Simulation summary

Q: What does PET-MAD-S 1.6 (machine-learned potential) give for niobium dioxide (I4<sub>1</sub>/amd)?
A: The volume is 11.9 Å3/atom.
In experiments on NbO2 (I41/a), the volume is 11.72 Å³/atom (diffraction).

Q: What does DFT (LDA) give for rock-salt NbC (Fm-3m)?
A: The volume is 10.8 Å3/atom.
When it is measured, the volume is 11.16 Å³/atom (diffraction).

Task: estimate the rev-vdW-DF2 result for PbCdSe<sub>2</sub> (P3m1).
Answer: volume 28.5 Å3/atom

Task: estimate the r²SCAN+D3(BJ) result for 2H-SnS2 (P-3m1).
Answer: volume 22.9 Å3/atom

Q: What does DFT-PBE give for MgAgZn<sub>2</sub> (Fm-3m)?
A: The volume is 16.5 Å3/atom.

Q: What does PET-OMat-S (machine-learned potential) give for Ti2NbN3 (P-3m1) (-1% biaxial strain in the (0001) plane)?
A: The volume is 10.0 Å3/atom.

Task: estimate the PBE+U result for CsKMnF<sub>4</sub> (P4/mmm).
Answer: volume 19.2 Å3/atom

Q: What does PBE+rVV10L give for simple cubic germanium?
A: The volume is 19.9 Å3/atom.
Experimentally, Ge (Fd-3m) has a volume of 22.64 Å³/atom (298 K, diffraction).

Task: estimate the MACE-MPA-0 (machine-learned potential) result for ordered Hf<sub>0.5</sub>Ti<sub>0.5</sub>WSi<sub>2</sub> (Pmm2) (at 10 GPa).
Answer: volume 14.6 Å3/atom

Q: What does SevenNet-0 (machine-learned potential) give for TaSbO5 (I4mm) (at 4.5 GPa)?
A: The volume is 18.1 Å3/atom.

Q: What does DFT-PBE give for lead metaantimonate (R-3m) (at 1.5 GPa)?
A: The volume is 13.3 Å3/atom.
In experiments on PbSb2O6 (P-31m) at ambient pressure, the volume is 14.49 Å³/atom (diffraction).

Q: What does DFT-r2SCAN give for T2-V<sub>5</sub>B<sub>2</sub>Si (+0.8% biaxial strain in the (100) plane)?
A: The volume is 11.2 Å3/atom.
Experiment gives unstrained V5B2Si (I4/mcm) a volume of 11.38 Å³/atom (diffraction).

Q: What does PBE+rVV10L give for Ta<sub>3</sub>W<sub>2</sub>Pt<sub>5</sub> (P4/mmm) (-2.25% biaxial strain in the (001) plane)?
A: The volume is 15.6 Å3/atom.

Q: What does Stillinger-Weber (force field) give for Zn3SSeTe (P3m1) (-1.5% (0001) biaxial strain)?
A: The volume is 23.5 Å3/atom.

Q: What does DFT-PBE give for Cs2AuF4 (I4/mmm)?
A: The volume is 22.6 Å3/atom.

Task: estimate the vdW-DF-cx result for Mg2Pb (Fm-3m).
Answer: volume 27.3 Å3/atom
Experiment gives Mg2Pb (Fm-3m) a volume of 26.38 Å³/atom (293 K, diffraction).

Task: estimate the MACE-MPA-0 (machine-learned potential) result for La2FeScO6 (P4/mmm).
Answer: volume 12.8 Å3/atom

Q: What does SevenNet-0+D3(BJ) (machine-learned potential) give for NaMgAs (P4/nmm) (+2.4% biaxial strain in the (001) plane)?
A: The volume is 22.5 Å3/atom.
Experiment gives unstrained NaMgAs (P4/nmm) a volume of 23.18 Å³/atom (diffraction).

Q: What does MACE-MPA-0+D3(BJ) (machine-learned potential) give for rocksalt silver chloride (Fm-3m) (+0.75% uniaxial strain along [110])?
A: The volume is 21.1 Å3/atom.
In the lab, unstrained AgCl (Fm-3m) shows a volume of 21.33 Å³/atom (diffraction).

Q: What does PET-OMat-S+D3(BJ) (machine-learned potential) give for ordered In<sub>0.25</sub>Ga<sub>0.75</sub>Se<sub>0.75</sub>S<sub>0.25</sub> (P3m1)?
A: The volume is 25.0 Å3/atom.

Task: estimate the PBE+D4 result for cubic SrF2 (Fm-3m).
Answer: volume 16.6 Å3/atom
In experiments on it, the volume is 16.26 Å³/atom (diffraction).

Q: What does MACE-MPA-0 (machine-learned potential) give for Sc<sub>3</sub>Co<sub>2</sub>Ge<sub>3</sub> (Cmcm) (-1% biaxial strain in the (001) plane)?
A: The volume is 16.2 Å3/atom.
Measurements on unstrained Sc3Co2Ge3 (Cmcm) find a volume of 16.76 Å³/atom (diffraction).

Q: What does revPBE give for Hf<sub>3</sub>P<sub>2</sub>S<sub>3</sub> (P-62m)?
A: The volume is 19.8 Å3/atom.

Q: What does SevenNet-0 (machine-learned potential) give for ordered Sn<sub>0.5</sub>Si<sub>0.5</sub>O<sub>2</sub> (R-3m) (at 2 GPa)?
A: The volume is 22.4 Å3/atom.

Task: estimate the DFT-PBE result for CdHfO3 (Pnma).
Answer: volume 12.6 Å3/atom

Q: What does DFT-PBE give for Ga<sub>2</sub>AlBAs<sub>4</sub> (Pm)?
A: The volume is 21.1 Å3/atom.

Q: What does DFT (LDA) give for ordered Al<sub>0.5</sub>In<sub>0.5</sub> (P4/mmm) (+4.5% uniaxial strain along [001])?
A: The volume is 20.6 Å3/atom.

Task: estimate the PET-OMAD-S (machine-learned potential) result for Si5Ge3Sn2 (R3m).
Answer: volume 23.2 Å3/atom

Task: estimate the DFT-r2SCAN result for NiCo<sub>2</sub>Te<sub>4</sub> (Fd-3m).
Answer: volume 20.9 Å3/atom

Q: What does EAM (force field) give for Au<sub>3</sub>Pd<sub>2</sub>Cu<sub>2</sub>Al<sub>2</sub> (P3m1) (+1.5% uniaxial strain along [0001])?
A: The volume is 15.7 Å3/atom.

Q: What does PET-OMat-S (machine-learned potential) give for ordered Sn<sub>0.25</sub>Ge<sub>0.25</sub>Si<sub>0.5</sub>O<sub>2</sub> (P1) (+1.5% biaxial strain in the (001) plane)?
A: The volume is 17.6 Å3/atom.

Q: What does r²SCAN+rVV10 give for WMoTe4 (P-6m2)?
A: The volume is 25.7 Å3/atom.